Simulation summary

We ran optB88-vdW on corundum-type In2O3 (R-3c, no. 167) and found that its calculated E_gap is 1.01 eV. Experiment gives it a band gap of 3.0 eV (corundum type, approximate).

When Mo3Se6Te2W (P3m1, no. 156) (+1% uniaxial strain along [1-100]) is calculated with rev-vdW-DF2, the directionally averaged hole effective mass (harmonic mean) is 1.190 m₀, the E_strain is 0.973 meV atom⁻¹ and the longitudinal stress in uniaxial tension (+) or compression (−) is 1.509 GPa.

We ran r2SCAN meta-GGA on ordered Zr0.2Ti0.8N (C2/m, no. 12) (-3% uniaxial strain along [010]) and found that its density of states N(E) averaged over approximately E_F ± 0.2 eV is 0.382 states/eV per atom.

When FeNi2 (I4/mmm, no. 139) is calculated with MS2, the density of states N(E) averaged over approximately E_F ± 0.2 eV is 0.586 states/eV per atom, the average Fermi velocity is 4.871 10⁵ m/s, the spin polarisation in the vicinity of the Fermi level is -49.07 % and the highest spin magnetic moment among all atomic sites is 2.743 Bohr magnetons.

We ran SevenNet-0 (machine-learned potential) on Ba3ZrTi2Se9 (P4mm) (+2.4% biaxial strain in the (100) plane) and found that its V/N is 28.6 Å3/atom.

We ran SevenNet-0 (machine-learned potential) on InLi3O2 (R-3m, no. 166) (remark: doubtful: it relaxed to a cell whose proportions differ from the given one's by over 8%) and found that its C44 is 1.16 GPa.

We ran DFT (PBE) on Pb2SSe (R3m) and found that its directionally averaged hole effective mass (harmonic mean) is 0.616 m₀.

We ran PET-OMat-S (machine-learned potential) on Pd4ScZr (F-43m, no. 216) and found that its frequency of the lowest Γ-point optical mode (negative values denote imaginary frequencies) is -65.18 cm^-1.

When NiP2Se6Ti (C2, no. 5) is calculated with vdW-DF-C09, the ΔH_f is -0.32 eV atom⁻¹.

We ran DFT (PBE) on B1 IRb and found that its calculated direct band gap is 3.845 eV. In the lab, it shows a band gap of 6.1 eV (rocksalt).

When ordered Zr0.5Hf0.5O2 (I-4m2, no. 119) is calculated with DFT (PBEsol), the static dielectric constant κ is 14.1. When Zr0.5Hf0.5O2 (orthorhombic Pca2_1 (ferroelectric), Pca21) is measured, the static permittivity is 32 (film, 10 nm, 300 K, capacitance-electric field measurement).

When AlGaO3 (R32, no. 155) (-2% biaxial strain in the (0001) plane) is calculated with MACE-MPA-0 (machine-learned potential), the V/N is 9.1 Å3/atom.

When BaCaO6Ti2 (Imm2, no. 44) is calculated with HSE06 hybrid DFT, the calculated E_gap is 3.80 eV.

We ran SevenNet-l3i5 (machine-learned potential) on AlLiNi4Se8 (F-43m, no. 216) and found that its bulk modulus K is 71 GPa.

We ran PET-OMat-S (machine-learned potential) on ThGa2 (P6/mmm) (-0.75% biaxial strain in the (0001) plane) and found that its E_strain is 1.498 meV atom⁻¹ and its half-trace of the in-plane stress tensor (compression negative) is -1.448 GPa.

We ran DFT (PBEsol) on HfMoN2 (P4/mmm, no. 123) (on the lattice of HfZrN2) (remark: without LO-TO splitting) and found that its top zone-centre optical mode is 403 cm^-1.